Calculated properties

When Cu₁₁O₆ (P2₁/c) is calculated with r2SCAN, the mass density is 7.17 g cm⁻³, the atomisation energy per atom is 3.98 eV per atom and the density of states at the Fermi energy is 0.224 per eV per atom. We ran r2SCAN on SrScO (P2/m) (no spin) and found that its mass density is 3.08 g cm⁻³, its atomisation energy per atom is 4.97 eV per atom and its density of states at the Fermi energy is 0.688 per eV per atom. When Rb₆Ti₇Te₁₄ (R3) is calculated with r2SCAN, the E_form is -1.00 eV per atom. When Rh₃SbTe₅ (Pm) is calculated with PET-MAD, harmonic, on a structure that the potential relaxed and DFT didn't, the frequency of the softest zone-centre optic mode with a machine-learning interatomic potential (negative when imaginary) is 12 cm^-1, the maximum phonon frequency at Γ from a machine-learned interatomic potential (no NAC) is 231 cm^-1, the lowest phonon frequency at cell-doubling wavevectors from a machine-learning potential (negative if imaginary) is 6 cm^-1, the wavenumber of the largest imaginary mode from a machine-learned force field (written as negative, 0 if absent) is 0 cm^-1, the highest phonon frequency from a machine-learned interatomic potential is 231 cm^-1 and the MLIP-predicted mean phonon wavenumber is 142 cm^-1. When AgAlTi₂O₆ (C2/m) is calculated with r2SCAN, the average volume per atom is 10.9 Å³ per atom. When CuRuO₅ (P1̄) is calculated with r2SCAN+rVV10, the average volume per atom is 11.0 Å³ per atom. When CdOI₂ (Pc) is calculated with r2SCAN+rVV10, the average volume per atom is 28.3 Å³ per atom. When the (101̄1) surface plane of Ti₆CrFe₅N₂ (R3̄m) is calculated with r2SCAN, the surface energy γ is 2.20 J/m². We ran the RPA on a reaction (on r2SCAN's orbitals, with some energies from PBEsol) on Co2Te3 (R-3) (reaction: release_Te) (remark: from its rivals) and found that its ΔE_RPA for decomposition releasing Te(s) is 0.29 eV per Te atom. When CoRh3Bi8 (P1) is calculated with r2SCAN+rVV10, the B_0 is 96 GPa. We ran r2SCAN on BaMn3NiAs3 (P4/nmm) and found that its G is 31 GPa and its tensile modulus is 80 GPa. When SrLa₂MnO₆ (P2₁) is calculated with r2SCAN+U, the net spin moment is 0.00 Bohr magnetons per atom. We ran r2SCAN on Cr₃SiTe₄ (Cmmm) and found that its net spin moment is 0.38 Bohr magnetons per atom. When the (100) surface plane of CaTcSiO₅ (C2/c) is calculated with r2SCAN, the ionization potential (IP) is 5.13 eV. We ran r2SCAN+U on R-MnO₂ and found that its average volume per atom is 10.0 Å³ per atom. When it is measured, the volume is 9.96 Å³/atom (diffraction). We ran r2SCAN on Ni₂Pd₄Te (P4/mmm) (remark: the magnetic order is undecided) and found that its net spin moment is 0.32 Bohr magnetons per atom.